Calculations on TaNb₃C₃ (R3m, no. 160) with r2SCAN+SOC yield a density of states within about 0.2 eV of the Fermi level of 0.279 states/eV per atom. Calculations on Mo₃S₃Se₂Te (Cm, no. 8) (+0.75% biaxial strain parallel to (001)) with HSE06+D3(BJ) yield a volume of 18.7 Å³/atom. Calculations on MgCrO₄ (Cmcm, no. 63) with PET-OMAD-S (machine-learned potential) (remark: without LO-TO splitting) yield a highest zone-center phonon of 993 cm-1. With PBEsol, we obtain for CaPdSi (P4/nmm, no. 129) a lowest optical phonon at the zone centre (negative if imaginary) of 106.5 cm⁻¹, a resistivity from phonons at 300 K (in the basal plane) of 23.46 μΩ cm, a resistivity from phonons at 300 K (along c) of 52.19 μΩ cm, an electron-phonon coupling constant λ of 0.486 and an electrons' mean free path at 300 K of 5.255 nm. Experiment gives unstrained Cu (Fm-3m) a band gap of 0 eV (a metal, no gap). With LDA, we obtain for fcc Cu (+2% axial strain in the [110] direction) a calculated band gap of 0.00 eV. Calculations on CdZn₂In₂O₆ (R3m, no. 160) (P = 2.5 GPa) with HSE06 yield a calculated band gap of 2.10 eV. With PBEsol, we obtain for Ge₅C₃ (R3m, no. 160) (remark: without LO-TO splitting) a highest zone-center phonon of 1007 cm-1. Calculations on Al5As4Sb (I-4) (+1.6% uniaxial strain along [001], other dimensions held) with HSE06 yield a calculated smallest direct gap of 2.355 eV. Calculations on Ga3Al3P4As2 (P3m1) with PBEsol yield a volume of 21.1 Å³/atom. With PBEsol, we obtain for CsNaPdH2 (I4mm) an electron effective mass of 0.32 m_e. With PBEsol, we obtain for Zn₃Se₂Te (Imm2, no. 44) (+1.5% biaxial strain parallel to (001)) (remark: doubtful) a mean electronic relative permittivity of 8.145 and a long-wavelength refractive index (mean over directions) of 2.854. Measurements on K2PdC2 (P-3m1) find an optical gap of 2.55 eV (at the absorption edge's inflection point, at an unstated temperature, by diffuse reflectance, on a powder). Calculations on K₂PdC₂ (P-3m1, no. 164) with PBEsol yield a calculated band gap of 1.36 eV. Calculations on SrMg₂BiSb (Cmcm, no. 63) with PBEsol+D3(BJ) yield a formation energy of -0.62 eV/atom. With PBEsol, we obtain for Hf₂ZrN₂ (R-3m, no. 166) a density of states within about 0.2 eV of the Fermi level of 0.399 states/eV per atom, a shear modulus (Hill average) of 132.7 GPa, a Young's modulus (Hill average) of 330.0 GPa, an elastic constant C11 of 408.5 GPa, an elastic constant C12 of 94.41 GPa and an elastic constant C13 of 133.6 GPa. Calculations on NaLaGeO₄ (P4/nmm, no. 129) with PET-OMat-S (machine-learned potential) yield an elastic constant C44 of 54.83 GPa, a Poisson's ratio (Hill average) of 0.275, a longitudinal speed of sound in a polycrystal of 6.042 km/s, a transverse speed of sound in a polycrystal of 3.366 km/s and an elastic Debye temperature of 473.6 K. With optPBE-vdW, we obtain for Ca₂MgNAs (P4/mmm, no. 123) a calculated band gap of 0.00 eV. With LDA, we obtain for Li₂HgSe₂ (I4/mmm, no. 139) an electron effective mass of 0.22 m_e. Calculations on ZrSi2 (I4/mmm) with LDA yield a density of states within about 0.2 eV of the Fermi level of 0.786 states/eV per atom and a mean Fermi velocity of 4.707 10⁵ m/s. Experimentally, unstrained CaO (Fm-3m) has a band gap of 6.9 eV (direct, from optical data). Calculations on lime (CaO) (-0.8% biaxial strain parallel to (111)) with r2SCAN yield a calculated band gap of 4.18 eV. Calculations on CaSc2ZrO6 (R3) (+3.6% shear strain between [11-20] and [0001]) with MACE-MPA-0 (machine-learned potential) yield an energy relative to the unstrained cell of 3.395 meV/atom and a shear stress of 2.338 GPa. Calculations on CoPt₂Fe₂ (I4mm, no. 107) with mBEEF (remark: doubtful: it includes the strain energy of another functional's geometry) yield a formation energy of -0.32 eV/atom. Calculations on Nb3MoC2N2 (Pmm2) with HSE06 (remark: doubtful: it includes the strain energy of another functional's geometry) yield a formation energy of -0.66 eV/atom. With PBEsol, we obtain for Ti4N2PSe (P-6m2) a density of states within about 0.2 eV of the Fermi level of 0.371 states/eV per atom, a shear modulus (Hill average) of 130.3 GPa, a Young's modulus (Hill average) of 320.2 GPa, an elastic constant C11 of 338.7 GPa, an elastic constant C12 of 99.15 GPa and an elastic constant C13 of 134.6 GPa. Measurements on Si0.4Ge0.6 (alloy, amorphous) find an optical gap of 1.41 eV (film, hydrogenated alloy). With r2SCAN, we obtain for ordered Si₀.₄Ge₀.₆ (Imma, no. 74) a calculated band gap of 0.65 eV. With PBEsol, we obtain for Sc₃Ge (Pm-3m, no. 221) (remark: doubtful) a resistivity at 300 K of 95.9 μΩ cm. Calculations on TiRu₃ (Pm-3m, no. 221) with PBEsol yield a density of states within about 0.2 eV of the Fermi level of 1.157 states/eV per atom, a mean Fermi velocity of 4.328 10⁵ m/s, a shear modulus (Hill average) of 117.8 GPa, a Young's modulus (Hill average) of 309.4 GPa, an elastic constant C11 of 382.3 GPa and an elastic constant C12 of 222.7 GPa. With PBEsol, we obtain for MgSn2 (P-62m) a Drude plasma energy (mean over directions) of 7.681 eV, a Drude plasma energy (in the basal plane) of 7.713 eV, a Drude plasma energy (along c) of 7.616 eV, a resistivity times mean free path, ρλ (mean over directions) of 8.994 10⁻¹⁶ Ω m², a resistivity times mean free path, ρλ (in the basal plane) of 9.195 10⁻¹⁶ Ω m² and a resistivity times mean free path, ρλ (along c) of 8.615 10⁻¹⁶ Ω m². Calculations on K₂Ag₂TiSe₄ (C222, no. 21) with PBEsol (remark: doubtful) yield an electron effective mass of 0.80 m_e. With r2SCAN, we obtain for TiSe₂ (Fd-3m, no. 227) (in the unit cell of TiS₂) a density of states within about 0.4 eV of the Fermi level of 0.238 states/eV per atom. Calculations on ordered PtGe₀.₅Si₀.₅ (Fm-3m, no. 225) (in the unit cell of Ru₂GeSi) with MS2 yield a density of states within about 0.2 eV of the Fermi level of 0.294 states/eV per atom and a mean Fermi velocity of 10.35 10⁵ m/s. Calculations on TaPt₂S₃Se₃ (P3m1, no. 156) with r2SCAN+D3(BJ) yield a volume of 20.6 Å³/atom. With HSE06, we obtain for SrLi₂GeS₂Se₂ (C2, no. 5) (+2% biaxial strain parallel to (001)) a calculated smallest direct gap of 2.610 eV.